trigonal Mg$_3$IrZn$_8$ (P3m1), neutral vacancy on the Zn sublattice (site 3 of 4), 36 atoms per supercell, pure elements as reference by DFT-LDA (remark: doubtful: it includes the strain energy of another functional's geometry) → formation enthalpy 0.6 eV
A15 V3Sn (Pm-3n), Ir substituting for V, 1 in 24 by PET-MAD-S 1.6 (machine-learned potential) → substitutional energy -0.6 eV
orthorhombic In$_5$N$_2$PAs$_2$(100) slab (Imm2), 7.8 Å thick film by mBEEF → IP 5.4 eV
rhombohedral Pd$_2$Te$_3$ (R-3m), neutral vacancy on the Pd sublattice, 35-atom supercell, Te-rich conditions by r²SCAN+SOC (remark: doubtful: it includes the strain energy of another functional's geometry) → formation enthalpy 0.0 eV
B1 cerium antimonide by HSE06 hybrid DFT → magnetic moment 0.5 Bohr magnetons per atom; vs lab value: saturation moment per atom = 1 μB (field-aligned paramagnetic phase above the 1/3 plateau, single crystal, SQUID magnetometry)
orthorhombic Cu$_2$ZnSiSe$_2$Te$_2$ (Fmm2) by HSE06 hybrid DFT → ΔH$_f$ -0.4 eV atom⁻¹
orthorhombic Ba$_4$BiI$_5$ (Immm), neutral vacancy on the Ba sublattice (6-fold site), 30 atoms per supercell, pure elements as reference by GGA-PBEsol → formation enthalpy 4.1 eV
tetragonal GdFe$_2$B$_2$(100) slab (I4/mmm), 5.4 Å thick film by GGA-PBEsol → surface energy γ 2.8 J m⁻²
NbWTe4 (P-3m1), Bi atom occupying a W lattice site (Bi_W), on 1 of 6 sublattice sites by DFT-LDA → mean density of states in a window of roughly ±0.4 eV centred on E$_F$ 0.616 states/eV per atom
hexagonal RbZnP(11-20) slab (P6$_3$/mmc), 4.1 Å thick film by r²SCAN+D4 → IP 3.1 eV
orthorhombic WPt$_2$ (Immm), Zn atom occupying a Pt lattice site, substituted fraction x = 1/18 by r2SCAN meta-GGA → mean density of states in a window of roughly ±0.4 eV centred on E$_F$ 0.487 states/eV per atom
ZnPS$_3$, free-standing 2D crystal by HSE06 hybrid DFT → unit-cell parameter a 6.009 Å, b lattice parameter 6.164 Å, vertical distance between the top and bottom atoms 4.146 Å
Ag2MnCr2S6 (C2/m) by r2SCAN meta-GGA → average volume per atom 21 Å^3/atom
VRhNi2 (P4/mmm) by PET-OMat-S (machine-learned potential) → incompressibility 214 GPa
tetragonal Zr$_3$Pd$_5$(110) slab (P4/mmm), 7.3 Å thick film by HSE06 hybrid DFT (remark: doubtful: it includes the strain energy of another functional's geometry) → surface energy γ 1.5 J m⁻²
trigonal CoAu$_2$Ga$_2$ (P3m1) by r2SCAN meta-GGA → unit-cell parameter a 4.359 Å, c 5.142 Å, density ρ 11.62 g/cm3, nearest-neighbor distance averaged over all atoms 2.508 Å, average distance d$_{avg}$ from Co to the 8 nearest atoms 2.596 Å